DFT results

Formula	Symmetry	System	Method	Computed lowest direct bandgap [eV]	experimental value
YBiSSe2	No. 160	sheet, number of layers: 2	HSE06@PBE	1.336	-
NaLaCd4P4	P2/m	(100) surface, 7.0 Å film	DFT-LDA	0.881	-
Ga4N3Cl3	Cm	-	GLLB-SC	3.933	-
α-quartz BeF2 (0001)	No. 152	7.0 Å thick film	DFT (r2SCAN)	8.065	-
antifluorite Li2S (110)	-	10.1 Å thick film	HSE06@PBE	4.396	-
CdI2-type HfSe2	-	sheet, thickness 1 layer	r2SCAN+rVV10	1.783	bulk HfSe2 (1T, P-3m1): smallest direct gap = 2.02 eV (reflectivity)
InTe	R3m	sheet, 1 layer	PBE+D3(BJ)	1.726	InTe (P63/mmc): band gap = 1.8 eV (film, 2 layers, scanning tunnelling spectroscopy)
ordered W0.5Mo0.5Se2	No. 51	sheet, thickness 1 layer	PBE0@PBE	2.779	bulk W0.5Mo0.5Se2 (alloy, P63/mmc): smallest direct gap = 1.6 eV (80 K, reflectance)
GaAl5N6	-	(10-10) film, film thickness ca. 9 Å, Miller–Bravais indices {11-20} in the underlying hexagonal lattice	hybrid DFT (HSE06)	4.090	-
In2AlAs3	Imm2	(100) surface, 8.4 Å film	hybrid DFT (HSE06)	1.912	-
CdSbSe3	No. 12	sheet, thickness 1 layer	PBE+D3(BJ)	0.895	-
ZrSSe	No. 156	sheet, number of layers: 5	r2SCAN+rVV10	1.281	-